Simulation summary

At the HSE06@PBE level, Cs6S2ICl in P-6m2 shows a calculated band gap of 2.72 eV. According to LDA, the cadmium mercury telluride CdHgTe2 in P3m1 (+1.5% biaxial strain in the (0001) plane, other dimensions held) has a calculated band gap of 0.00 eV. According to LDA, BaSrHf2O6 in P4/mmm has a calculated band gap of 3.53 eV. According to PW91, TiTaSiGe in Pmmm has a calculated band gap of 0.00 eV. At the rev-vdW-DF2 level, Ge4SSe3 in Pm (-2.25% uniaxial strain along [010], other dimensions held) shows a calculated band gap of 0.55 eV. Measurements on GeS0.25Se0.75 (alloy, Pnma) find a band gap of 1.27 eV (nanostructure, diffuse reflectance). At the PBE0 level, Mo2S2SeTe in P3m1 (+0.5% biaxial strain in the (0001) plane) shows a calculated band gap of 1.39 eV. According to HSE06@PBE, a nanosheet of S3Br has a calculated band gap of 0.81 eV. According to GW (G0W0 from PBEsol), half-Heusler HfPdSn in F-43m has a calculated band gap of 0.69 eV. At the PBE level, TiTaHfAl9 in Fmm2 shows a calculated band gap of 0.00 eV. According to revPBE, Ge4SSeTe2 in C2/m (at 3 GPa) has a calculated band gap of 0.00 eV. At the HSE06 level, Ru4Ge3Sn in R3 (remark: doubtful: the step to a band edge, which was taken from another method's bands, may not hold here) shows a calculated band gap of 0.54 eV. According to SCAN, AsSbSeTe2 in P2_1/m has a calculated band gap of 0.00 eV.